First-principles data

formula, symmetry, case, functional, remark, result, expt.
NiGe, P4/nmm, "(001) surface, 19.2 Å film", r²SCAN, -, specific surface energy 1.39 J/m^2, -
Zn₅Ag₂Ru, No. 12, "Cu incorporated on the Zn sublattice (next to 4 Ru and 8 Zn), substituted fraction x = 1/20", r²SCAN, -, energy of substitution -0.07 eV, -
ZrHf₃Se₄Te₄, No. 156, "As incorporated on the Te sublattice (site 2 of 4), substituted fraction x = 1/12", optB88-vdW, -, "near-Fermi-level density of states (DOS, window half-width ≈ 0.4 eV) 0.251 states/eV per atom", -
tetradymite-type Sb2SeTe2, R-3m, -, r2SCANh, doubtful, theoretical max. energy gap near E_F 0.538 eV; theoretical occupied-unoccupied gap 0.538 eV, "band gap 0.34 eV (296 K, optical transmission)"